First-principles data

## Ba2Pb2Zr3NbO12 in I4mm, no. 107
PBEsol results
atomic volume: 14 Å³/atom

## YSc2AlN4 (yttrium scandium aluminum nitride) in Pmmm, no. 47, carbon-for-nitrogen substitution (next to 2 Al and 4 Sc), on 1 of 16 sublattice sites
PBEsol results
remark: doubtful: it includes the strain energy of another functional's geometry
substitutional energy: 4.2 eV

## MoSSe in P6_3mc, no. 186, isolated sheet, 1L nanosheet
PBE+D3(BJ) results
remark: doubtful
ionization potential (IP): 6.0 eV

## Sc2InGaO6 in R3, neutral In vacancy, 40-atom cell, from the pure elements
PBE results
remark: doubtful: it includes the strain energy of another functional's geometry
formation enthalpy: 7.6 eV

## ZrO2 (zirconium oxide), (100) surface slab, ca. 10 Å thick, outermost oxygen exchanged for sulfur
PBEsol results
ionization potential (IP): 6.6 eV

## ordered Zn0.5Cd0.5Te in P-4m2, no. 115
bond-order (force field) results
atomic volume: 31 Å³/atom

## Ir2PdNiGe4 (iridium palladium nickel germanide) in Pm, no. 6
PBE results
N(E) within ~0.4 eV of EF: 0.280 states/eV per atom

## cubic K2SiF6 (110) surface, 5.8 Å thick layer
HSE06@PBE results
calculated energy band gap: 8.8 eV
observed: bulk K2SiF6 (Fm-3m): optical gap 9.6 eV (powder, 7.3 K, exciton peak in synchrotron VUV luminescence excitation spectrum)

## Al2Cu in P-3m1, (11-20) surface, 7.1 Å film
LDA results
WF: 4.4 eV

## Zr2Pt2Si3Ge in Pmm2
MACE-MPA-0 (machine-learned potential) results
atomic volume: 17 Å³/atom

## BN in P-6m2, no. 187, isolated sheet, 5L
HSE06 results
conduction band minimum below the vacuum level: 0.9 eV
observed: BN (cubic, F-43m): electron affinity -0.3 eV

## Mg3MnZn2O6 in P3m1, neutral Mg vacancy (site 1 of 3), 36-atom cell, from the pure elements
PBEsol results
remark: not the ground state
formation enthalpy: 5.5 eV

## intermetallic NbW3 in Cmmm, no. 65
PET-MAD-S 1.6 (machine-learned potential) results
ΔHf: 0.0 eV atom⁻¹

## CuPt-ordered Ga0.5Al0.5As (11-20) surface, 10.0 Å thick layer
PW91 results
conduction band minimum below the vacuum level: 4.3 eV

## ordered Ga0.75Al0.25As (010) surface in Cm, no. 8, 6.1 Å thick layer
AM05 results
conduction band minimum below the vacuum level: 4.6 eV

## SrAgSeF in P4/nmm, no. 129
PBE results
cell parameter a: 4.202 Å
cell length c: 9.366 Å
observed: a = 4.165 Å

## intermetallic Li2CdPd in Fm-3m, no. 225, indium-for-cadmium substitution, 12.5% In substitution
PBE results
remark: doubtful
N(E) within ~0.4 eV of EF: 0.327 states/eV per atom

## NaLaHfZrO6 in Cm, no. 8
r²SCAN results
remark: doubtful
directionally averaged hole effective mass (harmonic mean): 1.940 m_e

## BaEuO2 (barium europium oxide) in P4/mmm, no. 123
PBE results
atomic volume: 19 Å³/atom

## SrSi2 in P-3m1
PET-OMAD-S (machine-learned potential) results
lowest zone-center optical phonon frequency (negative if imaginary): 158.1 1/cm

## ordered Si0.5Ge0.5 (11-20) surface in P-3m1, no. 164, 4.0 Å layer with hydrogen surface passivation
PBE results
ionization potential (IP): 5.5 eV

## TiSiC2 in R3m, (11-20) surface, 4.8 Å film
PBE results
conduction band minimum below the vacuum level: 4.1 eV

## Bi2Te3 (bismuth telluride) in R-3m, no. 166, isolated sheet, 3L
PBE+D3(BJ) results
conduction band minimum below the vacuum level: 4.4 eV
observed: Bi2Te3 (R-3m): electron affinity 5.2 eV

## ordered Ta0.5Nb0.5C (110) surface in P4/mmm, no. 123, 4.4 Å thick layer
PBEsol results
WF: 3.4 eV

## BiTeI in P3m1, no. 156
PBE+D4 results
ΔHf: -0.5 eV atom⁻¹
observed: formation enthalpy -82.58 kJ/mol (298 K, EMF data of Aliev and Babanly 2008)

## ordered Mg0.75Zn0.25O in Pm-3m, no. 221, neutral magnesium vacancy, 32 atoms per supercell, pure elements as reference
PBE results
formation enthalpy: 7.3 eV

## cubic diamond (C), substitutional phosphorus impurity, on 1 of 54 sublattice sites
PBE results
cell parameter a: 3.607 Å
average of the 4 shortest interatomic distances from the doping site: 1.706 Å
relative change in mean atomic volume: 2.808 %

## AlBN2 (11-20) surface in P3m1, no. 156, 8.6 Å thick layer
HSE06@PBE results
calculated energy band gap: 3.9 eV

## Ta2WSi6 (tantalum tungsten silicide) in C222, no. 21, (001) surface, 6.5 Å thick layer
PBEsol results
WF: 4.1 eV

## ordered GaTe0.25Se0.25S0.5 in Cm, no. 8
MACE-MPA-0+D3(BJ) (machine-learned potential) results
remark: without LO-TO splitting
highest phonon wavenumber at q = 0 (without LO–TO splitting): 303 1/cm

## ScNbCo2Sb2 (scandium niobium cobalt antimonide) in R3m, no. 160, hafnium-for-scandium substitution, on 1 of 4 sublattice sites
LDA results
cell parameter a: 4.171 Å
cell length c: 20.41 Å
average of the 10 shortest interatomic distances from the doping site: 2.795 Å
relative change in mean atomic volume: 0.107 %

## Ga2AlP2As in P3m1, no. 156, silicon-for-phosphorus substitution (next to 3 Al and 1 Ga), on 1 of 8 sublattice sites
SCAN results
remark: doubtful: it includes the strain energy of another functional's geometry
substitutional energy: 2.5 eV